Calculated properties

When the (010) surface plane of ZrTiNbN₃ in Imm2 (6.6 Å film) is calculated with DFT (r2SCAN), the γ_surf is 1.5 J/m^2. We ran rev-vdW-DF2 on a neutral Al monovacancy (next to 6 Al and 6 Co) in Co₂Al₅ in P6₃/mmc (28-atom cell, Al-rich) and found that its defect formation enthalpy ΔHf is 2.2 eV. We ran DFT (PBE) on the (100) surface plane of LaNi₂SnSi in I4mm (8.5 Å film) and found that its avg. NN distance rNN is 2.436 angstrom, its separation of the film's two opposite outermost atomic planes is 7.188 angstrom and its shortest interatomic distance is 2.242 angstrom. We ran PBE+D3(BJ) on a neutral Se monovacancy (site 2 of 4) in W₃MoSe₈ in P6̄m2 (36-atom cell) and found that its theoretical width of the largest electronic gap close to EF is 0.680 eV and its theoretical energy gap between occupied and unoccupied states is 0.680 eV. When the (112̄0) surface plane of rhombohedral Al₄C₃ (6.7 Å film) is calculated with DFT (r2SCAN), the VBM depth below vacuum is 4.9 eV. When an atomically thin sheet of 1T-HfS₂ (3 layers) is calculated with HSE06@PBE, the VBM depth below vacuum is 6.9 eV. We ran optB88-vdW on P substituting for N (site 2 of 2) in Ti2NbCN2 in Imm2 (25% P) and found that its density of electronic states g(E) within roughly 0.4 eV on either side of the Fermi level is 0.382 states/eV per atom. We ran PBE+D3(BJ) on an atomically thin sheet of beta-GaSe (1 layer) and found that its cleaving energy is 0.3 J/m^2. We ran hybrid DFT (HSE06) on the (101̄0) surface plane of WZ InP (7.2 Å film) and found that its theoretical lowest direct bandgap is 1.920 eV. Measurements on InP (P63mc) find a band gap of 1.42 eV (nanostructure, 300 K, photoluminescence). We ran rev-vdW-DF2 on the (100) surface plane of ordoñezite (ZnSb₂O₆) (9.4 Å film) (remark: doubtful: it includes the strain energy of another functional's geometry) and found that its γ_surf is 1.2 J/m^2. When rock-salt LaAs in Fm-3m is calculated with HSE03 (remark: doubtful: the step to a band edge, which was taken from another method's bands, may not hold here), the theoretical VBM–CBM gap is 0.0 eV. We ran DFT (LDA) on La incorporated on the Ca sublattice in CaAuAs in P6₃/mmc (25% La) and found that its theoretical energy gap between occupied and unoccupied states is 0.000 eV. We ran RPBE on HfNbC₂ in P4/mmm and found that its density of electronic states g(E) within roughly 0.2 eV on either side of the Fermi level is 0.301 states/eV per atom and its mean carrier speed at the Fermi energy is 6.992 10⁵ m/s. We ran DFT (r2SCAN) on Ga₃AlB₂P₆ in Cm and found that its mean atomic volume is 17 Å3/atom. We ran DFT (r2SCAN) on HfZr₄Ti₂N₇ in Cm and found that its a-axis lattice constant is 13.85 angstrom, its lattice parameter b is 3.174 angstrom, its unit-cell parameter c is 7.785 angstrom and its lattice angle β of the conventional cell is 112.2 °. We ran BLYP on Ti₂GeNiSi₂ in C2 and found that its density of electronic states g(E) within roughly 0.4 eV on either side of the Fermi level is 0.808 states/eV per atom. We ran rev-vdW-DF2 on SnGe₃Se₄ in Pm3̄m (remark: doubtful: the cell and its end members may not have kept one structure) and found that its excess enthalpy over a mechanical mixture of Fm3̄m SnSe and Fm3̄m GeSe is 24.27 meV/atom. We ran DFT (PBE) on the (110) surface plane of Al in Fm3̄m (11.4 Å film) and found that its density of electronic states g(E) within roughly 0.2 eV on either side of the Fermi level is 0.464 states/eV per atom. When cubic Laves phase LaAl₂ is calculated with DFT (r2SCAN) (remark: doubtful: it includes the strain energy of another functional's geometry), the ΔHf is -0.5 eV atom⁻¹. In the lab, it shows a formation enthalpy of -36.1 kcal/mol, or -0.522 eV/atom (298 K). When h-TiAl₂ is calculated with PET-OMat-S (machine-learned potential), the ΔHf is -0.4 eV atom⁻¹. We ran DFT (PBE) on I incorporated on the Te sublattice in a sheet of TiPtSe₃Te (1 in 6) (remark: doubtful) and found that its workfunction is 4.7 eV. We ran DFT (PBE) on Pb₅S₃Se₂ in Imm2 and found that its theoretical lowest direct bandgap is 0.516 eV. We ran DFT (PBE) on the (100) surface plane of MnP-type NiSi (10.3 Å film) and found that its avg. NN distance rNN is 2.285 angstrom, its separation of the film's two opposite outermost atomic planes is 9.349 angstrom and its shortest interatomic distance is 2.246 angstrom. We ran DFT (PBEsol) on a neutral Nb monovacancy in TiNbCN in R3m (28-atom cell, from the pure elements) and found that its defect formation enthalpy ΔHf is 3.8 eV. When GaAlO₃ in R3 is calculated with DFT (PBEsol), the a-axis lattice constant is 4.943 angstrom, the unit-cell parameter c is 13.51 angstrom, the ρ_calc is 5.045 g cm⁻³, the avg. NN distance rNN is 1.882 angstrom and the mean interatomic distance between gallium and its 3 nearest neighbouring atoms is 1.930 angstrom. We ran optB88-vdW on neutral Al on the Ni site in Ni₂Al₅ in C2/m (28-atom cell, Ni-rich) (remark: doubtful: it includes the strain energy of another functional's geometry) and found that its defect formation enthalpy ΔHf is 2.3 eV. We ran DFT (PBEsol) on the (111) surface of Rb2SbBr6 in Fm-3m (18.4 Å film) and found that its avg. NN distance rNN is 2.898 angstrom, its separation of the film's two opposite outermost atomic planes is 15.31 angstrom and its shortest interatomic distance is 2.675 angstrom. When ZrTi₃N₄ in C2/m is calculated with DFT (PBE), the density of electronic states g(E) within roughly 0.2 eV on either side of the Fermi level is 0.421 states/eV per atom. We ran HSE06@PBE on CsKTl₂O₂ in P1̄ and found that its theoretical VBM–CBM gap is 2.1 eV. When HfTiSi₄ in Amm2 is calculated with DFT (r2SCAN), the mean atomic volume is 15 Å3/atom. We ran DFT (PBE) on the (112̄0) surface plane of Au₂In₃Sn in R3m (7.0 Å film) and found that its γ_surf is 0.6 J/m^2. When Na₂LiN₃C₃O₃ in Cm is calculated with MACE-MPA-0 (machine-learned potential), the ΔHf is -1.1 eV atom⁻¹.